First-principles data

According to HSE, ordered Mg0.25Zn0.75O (space group P3m1) has a calculated smallest direct gap of 2.94 eV. Experiment gives Mg0.25Zn0.75O (alloy, wurtzite, P63mc) a band gap of 3.8 eV (film, 300 K, optical absorption).
At the r2SCAN+rVV10 level, NaBiS2 (space group R-3m) shows a magnetic moment of 0.0 Bohr magnetons per atom.
According to r2SCANh, of the electrons alone, at long wavelengths, NaAgGa2O4 (space group P-3m1) has a refractive index anisotropy (Δn) of 0.193 and a refractive index n of 2.044.
At the r²SCAN level, La2Pd5Ga3 (space group P-4m2) shows a magnetic moment of 0.0 Bohr magnetons per atom.
At the HSE level, agmantinite (Ag2MnSnS4) shows a calculated smallest direct gap of 1.71 eV.
According to r²SCAN, ScAuAl2 (space group Cmcm) has a G-modulus of 61 GPa and a Young's modulus E of 155 GPa.
According to HSE, Cr2TeO6 (space group P42/mnm) has a calculated smallest direct gap of 3.46 eV.
According to r²SCAN, Y2MgSe4 (space group Fd-3m) has a volume per atom of 28 Å³ per atom.
At the r2SCAN+rVV10 level, the (111) surface of coesite (SiO2) (space group C2/c) shows an E_surf of 2.1 J m-2. Experimentally, SiO2 (amorphous) has a mean surface energy of 0.26 J/m² (296 K, total surface energy, anhydrous, heat of solution).
At the r2SCAN+rVV10 level, Ti4GaSn (space group P-6m2) shows a bulk modulus B_0 of 123 GPa.
According to r2SCAN+U, NaCo2(SeO4)2(OH)·H2O (space group Cm) has a min. optical phonon freq. (Γ point) of 106 1/cm.
According to AMSET without the carriers' screening of phonons (r2SCAN's bands fitted to HSE06's, with spin-orbit coupling), SrAg2GeS4 (space group I222) has a fraction of hole scattering due to polar phonons in the pure crystal at 300 K of 99 %, an AMSET peak σS² along the most favorable axis divided by σS² along the least favorable axis at equal p-type doping and 300 K of 2.5, a doping-optimised p-type AMSET power factor along the most favourable axis at 300 K of 2.5 μW/(cm K²), a σ (p = 10¹⁹ cm⁻³, 300 K, AMSET) of 40 S/cm and a μ_p from AMSET at 300 K and 10¹⁹ holes/cm³ of 25 cm² V⁻¹ s⁻¹.
At the r²SCAN level, MgAl2SiN4 (space group Pmn21) shows a ρ_calc of 3.22 g/cc, an energy relative to competing phases of 4 meV atom⁻¹ and a cohesive energy of the solid of 5.59 eV atom⁻¹.
According to r²SCAN, the Sc2AsSe(010) surface (space group Imma) has an E_surf of 0.6 J m-2.
According to HSE, AgCuZnSiTe4 (space group I-4) has a calculated band gap of 1.6 eV.
At the r²SCAN level, LiBaGe2 (space group Pnma) shows a volume per atom of 26 Å³ per atom.
According to r²SCAN, Fe6Zn2C (space group P4/mmm) has a bulk modulus B_0 of 159 GPa.
At the r2SCAN+rVV10 level, the Tl3AsSe3(12-32) surface (space group R3m) shows an E_surf of 0.3 J m-2.
At the r²SCAN level, FeSb4 (space group C2/m) (without spin polarization) shows a volume per atom of 25 Å³ per atom.
At the phonons at Γ and the response to a field (r2SCAN+rVV10) level, InSb3Te6 (space group P21/m) shows an effective PO phonon energy ħω_PO of 12 meV.
At the r²SCAN level, Ba3Pd2Au3 (space group Cmcm) shows a principal plasma energy ratio ħω_p,mid/ħω_p,max of 0.94, a solar absorptance α_s (flat surface) of 54 %, a visible light transmission (VLT) at 10 nm film thickness of 43 %, a −Re(ε)/Im(ε) at a wavelength of 633 nm of 0.00, a R at 633 nm of 43 % and a polarised reflectance contrast ΔR at 633 nm of 11 points.
At the HSE level, In2GeSe (space group I-42d) (temperature: 300) shows a κ_L along c at 300 K (HSE06, phonon BTE) of 5.55 W/(m·K).
At the r²SCAN level, Sc5P2S4 (space group C2/m) (spin-orbit: if heavy) shows a ρ(300 K) for 8 nm × 8 nm wire (r2SCAN, SOC-corrected where applicable) of 44.7 μΩ·cm.
According to GGA-PBEsol, AgZn5 (space group P-62m) has a G-modulus of 57 GPa and a Young's modulus E of 144 GPa.